Within DFT (r2SCAN), La2W2Si2C in No. 12 is found to have an atomic volume of 19.5 Å³ per atom.
Within r2SCAN+U+rVV10, Cs3Mo2Br9 in No. 194 is found to have an atomic volume of 33.5 Å³ per atom. When Cs3Mo2Br9 (P63/mmc) is measured, the volume is 33.06 Å³/atom (diffraction).
Within DFT (r2SCAN), CaScPd6 in No. 123 is found to have an atomic volume of 16.4 Å³ per atom.
Within DFT (r2SCAN), Sc4V2Zn3C3 in No. 15 is found to have an atomic volume of 14.8 Å³ per atom.
Zr2Ti2Co2In5 in P2/m was studied in DFT (r2SCAN), where its atomic volume equals 19.1 Å³ per atom.
CePt2Ge2 in No. 129 was studied in DFT (r2SCAN), where its atomic volume equals 19.1 Å³ per atom.
LaPtAlGe2 in No. 107 was studied in DFT (r2SCAN), where its atomic volume equals 20.2 Å³ per atom.
Fr2HoAgF6 in Fm-3m was studied in DFT (r2SCAN), where its atomic volume equals 19.9 Å³ per atom.
Within r2SCAN+rVV10, C12H16INO2S in No. 4 is found to have an atomic volume of 9.9 Å³ per atom.
Within r2SCAN+rVV10, TaSbS4 in No. 10 is found to have an atomic volume of 23.0 Å³ per atom.
Rb2PbCuF6 in I4/m was studied in r2SCAN+U, where its atomic volume equals 17.2 Å³ per atom.
CaCoTeO5 in No. 15 was studied in r2SCAN+U, where its atomic volume equals 13.1 Å³ per atom.
Cs4Al2S5 in No. 2 was studied in r2SCAN+rVV10, where its atomic volume equals 32.1 Å³ per atom.
Within r2SCAN+rVV10, La6SbAs3Se2 in No. 12 is found to have an atomic volume of 29.9 Å³ per atom.
Within DFT (r2SCAN), Sr5NbN5 in No. 57 is found to have an atomic volume of 19.1 Å³ per atom. In experiments on it, the volume is 19.22 Å³/atom (diffraction).
Within DFT (r2SCAN), TiVSi in No. 139 is found to have an atomic volume of 14.4 Å³ per atom.
Within DFT (r2SCAN), ZnSO4 in I-4 is found to have an atomic volume of 14.9 Å³ per atom. In experiments on ZnSO4 (Pnma), the volume is 11.55 Å³/atom (diffraction).
PbGa2O5 in No. 63 was studied in DFT (r2SCAN), where its atomic volume equals 12.5 Å³ per atom.
Within r2SCAN+rVV10, C16H12N8Zn in C2/c is found to have an atomic volume of 11.1 Å³ per atom.
ScTaPt4 in No. 12 was studied in DFT (r2SCAN), where its atomic volume equals 16.2 Å³ per atom.
Within r2SCAN+rVV10, K2Pu2TiS6 in No. 12 is found to have an atomic volume of 26.4 Å³ per atom.
Within r2SCAN+rVV10, Tl2CaInCl5 in No. 36 is found to have an atomic volume of 32.6 Å³ per atom.
Ti3C2As in No. 194 was studied in DFT (r2SCAN), where its atomic volume equals 12.2 Å³ per atom.
Rb2CrBr4Cl2 in No. 67 was studied in r2SCAN+U+rVV10, where its atomic volume equals 28.7 Å³ per atom.